Computed values

Pd2Au4In5Sn3 [P1, triclinic]
functional: r²SCAN
remark: doubtful: it includes the strain energy of another functional's geometry
PdAu2Sn4–PdAu2In4 mixing energy (C2/m endmembers as reference): -1.647 meV per atom

Y2Ni3Cu [P63/mmc, hexagonal], (10-10) slab, 13.2 Å slab
functional: HSE
remark: doubtful: it includes the strain energy of another functional's geometry
specific surface energy: 1.32 J/m2

corundum-type Ti2O3
functional: GGA-PBEsol
elastic modulus C33: 333.8 GPa
elastic modulus C44: 98.10 GPa
ν_VRH: 0.329
speed of sound (longitudinal, polycrystalline): 8.685 km/s
speed of sound (shear waves, polycrystal): 4.385 km/s
elastic-constant Debye temperature T_D: 675.5 K
experimental value: Poisson's ratio = 0.302 (α-Al2O3 type, 296 K, Hill average of single-crystal constants, ultrasonic pulse), longitudinal speed of sound = 8.523 km/s (α-Al2O3 type, 300 K, Hill average of single-crystal constants, ultrasonic pulse), transverse speed of sound = 4.529 km/s (α-Al2O3 type, 300 K, Hill average of single-crystal constants, ultrasonic pulse), Debye temperature = 674 K (corundum, calorimetric)

Y4S3O4 [Amm2, orthorhombic], neutral point defect Vac_{Y} (site 3 of 3), 33-atom simulation cell
functional: r²SCAN
avg. 1NN radial relaxation around the defect (+ outward, − inward): 0.291 Å
displacement d_max of the most displaced host atom: 0.895 Å

rutile TiO2 [P42/mnm], (110) surface, 13.0 Å film
functional: LDA
ionization potential (IP): 7.68 eV
experimental value: ionisation energy = 8.2 eV ((110) face)

PbCdSnTe3 [Imm2, orthorhombic], (010) slab, 6.3 Å slab
functional: LDA
calculated smallest direct gap: 0.290 eV

bromellite (BeO)
functional: PBEsol+SOC
calculated largest energy gap near the Fermi level: 7.479 eV
calculated occupied-unoccupied gap: 7.479 eV
experimental value: band gap = 10.5 eV (wurtzite, approximate value)

SrInB2O6 [R-3, rhombohedral], point defect Cd_{In}, on 1 of 4 sublattice sites
functional: GGA-PBEsol
substitutional energy: 2.87 eV

WTe2 [P-6m2]
functional: r²SCAN+rVV10
volume: 26.2 Å³ per atom

IrCoGe2 [Fm-3m, cubic], point defect In_{Ge}, on 1 of 16 sublattice sites
functional: BEEF-vdW
remark: doubtful: the average over energy may be far from the value at the Fermi level itself, and can even change the other way
mean density of states in a window of roughly ±0.4 eV centred on E_F: 0.573 states/eV per atom
spin polarisation of the electronic states near the Fermi level: -20.91 %

tungstenite (WS2) [P63/mmc, hexagonal], free-standing 2D crystal, 4 monolayers
functional: rev-vdW-DF2
electron affinity χ: 4.26 eV
experimental value: WS2 (R3m): electron affinity = 3.62 eV (film, 1 layer, inverse photoemission with UPS)

Ru3GeSi2 [P4/mmm, tetragonal]
functional: optB86b-vdW
mean density of states in a window of roughly ±0.4 eV centred on E_F: 0.176 states/eV per atom